Simulation summary

DFT-r2SCAN predicts that tetragonal NaK2Br3 in #139 (lattice parameters set to NaK2Cl3 values) has a static dielectric constant of 5.0.

DFT-r2SCAN gives α-quartz germanium oxide in #152 ((0001) biaxial strain, ε = -3%) a static dielectric constant of 6.1. As measured, unstrained GeO2 (P42/mnm) has a static permittivity of 14.5 (single crystal, in the basal plane, infrared reflectance).

r2SCAN+D3(BJ)-ATM gives trigonal CaTlO6I in #149 a static dielectric constant of 11.6.

DFT-r2SCAN predicts that monoclinic Sc4Se3STe2 in #5 ((010) biaxial strain, ε = +2%) (remark: doubtful) has a static dielectric constant of 22.3.

DFT-PBEsol gives monoclinic Sr2ZnO2Br2 in #12 ((100) biaxial strain, ε = -1%) a static dielectric constant of 11.3.

DFT-PBEsol gives orthorhombic Ca4SeTe3 in #65 (-3% axial strain in the [010] direction) (remark: doubtful) a static dielectric constant of 12.7.

DFT-r2SCAN gives rhombohedral ZnIn2TiO6 in #146 a static dielectric constant of 20.3.

DFT-PBEsol gives Cd5MgS4Te2 in Pmm2 (remark: doubtful) a static dielectric constant of 10.3.